Computed values

crystal  symmetry  system  functional  remark  volume [Å³ per atom]  expt.
GeSb₂Se₂Te₂  R3̄m  -  r2SCAN meta-GGA  -  26.8  -
Cs₂InH₅  P4/mmm  -1% [110] uniaxial strain  HSE06 hybrid DFT  -  22.2  -
In₃GaN₃Sb  P3m1  -  r²SCAN+rVV10  -  18.4  -
Ru2Pt7  P-31m  -  DFT (PBEsol)  -  14.6  -
ThPb  R3̄m  -  PBEsol+SOC  -  29.1  ThPb (I41/amd): volume 29.15 Å³/atom (diffraction)
Bi-IV  -  -1% [010] uniaxial strain  HSEsol  -  30.4  unstrained Bi (R-3m): volume 35.38 Å³/atom (diffraction)
Na2MgZrSeS3  C2/m  C2/m order with 44% unlike pairs  DFT (PBEsol)  -  20.5  -
C10H10Cl2CdN6O2  P-1  -  rVV10  -  10.7  -
U₂IrC₂  I4/mmm  -  r2SCAN meta-GGA  doubtful  15.3  volume 15.12 Å³/atom (diffraction)
HfCrNb₂C₄  C2/m  -  MACE-MPA-0 (machine-learned potential)  -  11.0  -
SbPbF₇  P1̄  P = 2 GPa  rVV10  -  13.5  -
Mn₃Fe₄Co  P2/m  P = 10 GPa  DFT (PBEsol)  -  10.3  -
Ti₅Ga₃  Cmmm  -  DFT (PBEsol)  -  15.5  Ti5Ga3 (P63/mcm): volume 16.55 Å³/atom (diffraction)
Y₂CuAgSe₄  C2/m  C2/m ordering, 0% unlike pairs  r2SCAN meta-GGA  -  24.7  -
K6AsBi  P-6m2  -1% biaxial strain in the (10-10) plane  DFT (PBEsol)  -  39.9  -
ZrNbMo₂Cr₄C₄  I4mm  P = 7.5 GPa  PET-OMAD-S (machine-learned potential)  -  11.0  -
Hg₃ZnS₂Se₂  P3m1  -0.5% [11̄00] uniaxial strain  PET-MAD-S 1.6 (machine-learned potential)  -  26.1  -
YHfTaO₆  P3̄1c  -  r2SCAN meta-GGA  -  13.1  -
CuS  C2/m  -  DFT (PBEsol)  -  14.8  CuS (P63/mmc): volume 16.82 Å³/atom (55 K, diffraction)
Cr₂Pd₃Ir₃  Fmmm  -  r2SCAN meta-GGA  -  14.2  -
Ag7Ni2  I4/mmm  started as I4/mmm  PET-OMat-S (machine-learned potential)  -  16.1  -
TaMo₃O₈  R3̄  -  SevenNet-0 (machine-learned potential)  -  11.2  -
Nb₂W₃Ni  C2  P = 8 GPa  PET-OMat-S (machine-learned potential)  -  15.8  -
Mo5Ge3  I4/mcm  +0.75% uniaxial strain along [001]  PET-OMAD-S (machine-learned potential)  -  14.8  -
AlTa₃  Immm  -  DFT (PBEsol)  -  17.3  -
Ti6IrBi  Pm-3  at 6 GPa  DFT (PBEsol)  -  15.8  -
ScBi₃Ru₂O₉  C2/m  P = 10 GPa  r2SCAN meta-GGA  -  12.4  -
NaLiZnTe₂  P3m1  (0001) biaxial strain, ε = +1.5%  PET-OMAD-S (machine-learned potential)  -  26.0  -
Ca₂Au₄GaGe₃  P4̄m2  P = 2 GPa  DFT (PBEsol)  -  19.6  -
GaAlNBi  Pmn21  -  rev-vdW-DF2  -  19.9  -
HfCuSiP  P4/nmm  -  MACE-MPA-0 (machine-learned potential)  -  15.2  -
Si₃GeSn₂  P3m1  -  AM05  -  25.0  -